Task: estimate the MACE-MPA-0 (machine-learned potential) result for RhPt2Sn (P4/mmm).
Answer: lowest zone-center optical phonon frequency (negative if imaginary) 83.12 cm-1

Task: estimate the r²SCAN result for ReRhCoSi (F$\bar{4}$3m, cubic).
Answer: formation enthalpy 0.1 eV/atom

Task: estimate the GGA-PBEsol result for Mg$_{3}$SSe$_{2}$ (Immm, orthorhombic).
Answer: cell volume per atom 19 A^3/atom

Task: estimate the M05 result for Na2TiTeO6 (R3) (-1.6% biaxial strain in the (0001) plane).
Answer: computed band-gap energy 5.7 eV

Task: estimate the r²SCAN result for Ti$_{2}$NbSi$_{2}$ (P4/mbm, tetragonal) (+3% [110] uniaxial strain, lateral dimensions fixed).
Answer: electronic density of states near the Fermi level (within about 0.2 eV) 0.459 states/eV per atom, energy relative to the unstrained structure 13.86 meV/atom and uniaxial normal stress (compression negative) 9.231 GPa

Q: What does WC give for RbInS$_{2}$ (I$\bar{4}$m2, tetragonal) (remark: doubtful: it includes the strain energy of another functional's geometry)?
A: The formation enthalpy is -0.9 eV/atom.

Q: What does GGA-PBEsol give for Ti3InGa2 (P4/mmm)?
A: The cell volume per atom is 16 A^3/atom.

Task: estimate the HSE result for ordered Hg$_{0.5}$Zn$_{0.5}$Te (I$\bar{4}$2d, tetragonal) (pressure: 1.5 GPa).
Answer: ΔV/V -3.118 %

Q: What does HSE give for Ga$_{2}$InSb$_{2}$ (P$\bar{3}$m1, trigonal)?
A: The formation enthalpy is 0.0 eV/atom.

Experiment gives BiB3O6 (C2) a band gap of 4.55 eV (single crystal).
Q: What does PBE0 give for alpha-BiB$_{3}$O$_{6}$?
A: The computed band-gap energy is 6.0 eV.

Q: What does PET-OMat-S (machine-learned potential) give for NbW (Cmme)?
A: The cell volume per atom is 17 A^3/atom.

Q: What does r²SCAN give for K2Ag2ZrSe4 (C2/m)?
A: The reciprocal of the direction-averaged inverse hole effective mass is 0.472 m0.